According to PBEsol, Ir4GeSi3 (No. 6) has a volume of 15 Å³ per atom.
At the PBEsol level, PbSi2Ge3 (No. 156) shows a volume of 25 Å³ per atom.
At the SevenNet-l3i5 (machine-learned potential) level, Sr2NbTiO6 (No. 123) ((001) biaxial strain, ε = -1.5%) shows a volume of 13 Å³ per atom.
According to PET-OMat-S (machine-learned potential), La2PdNiGa4 (No. 38) (+1% [010] uniaxial strain) has a volume of 21 Å³ per atom.
According to PBEsol, SnPbSe2 (No. 166) has a volume of 27 Å³ per atom.
At the r2SCAN+D4 level, SbBr3 (C2/m) shows a volume of 34 Å³ per atom. In the lab, SbBr3 (P212121) shows a volume of 34.39 Å³/atom (diffraction).
At the r2SCAN+D3(BJ)-ATM level, BaZnOS (No. 63) (-2% [100] uniaxial strain) shows a volume of 19 Å³ per atom. Measurements on unstrained BaZnOS (Cmcm) find a volume of 19.47 Å³/atom (240 K, diffraction).
According to PBE, Zr3MoSi4 (No. 6) has a volume of 17 Å³ per atom.
According to PET-MAD-S 1.6 (machine-learned potential), Lu2GaScO6 (No. 187) (+3% [1-100] uniaxial strain) has a volume of 13 Å³ per atom.
According to PET-OMat-S (machine-learned potential), SiGe (P-6m2) has a volume of 22 Å³ per atom.
According to PBE, rock-salt ScN (No. 225) has a volume of 11 Å³ per atom. Measurements on it find a volume of 11.46 Å³/atom (diffraction).
At the PET-OMat-S (machine-learned potential) level, rock-salt TaC (Fm-3m) shows a volume of 11 Å³ per atom. In experiments on it, the volume is 11.04 Å³/atom (diffraction).
According to PBEsol, Ba3WS6 (No. 225) has a volume of 28 Å³ per atom.
According to LDA, Cu3PS4 (No. 6) has a volume of 17 Å³ per atom. As measured, Cu3PS4 (Pmn21) has a volume of 17.52 Å³/atom (diffraction).
At the PBE level, Cs2PdI2F4 (No. 12) (remark: doubtful: the cell may not be fully relaxed) shows a volume of 32 Å³ per atom.
At the SevenNet-0 (machine-learned potential) level, BaSrZr2O6 (No. 38) ((001) biaxial strain, ε = +1.2%) shows a volume of 15 Å³ per atom.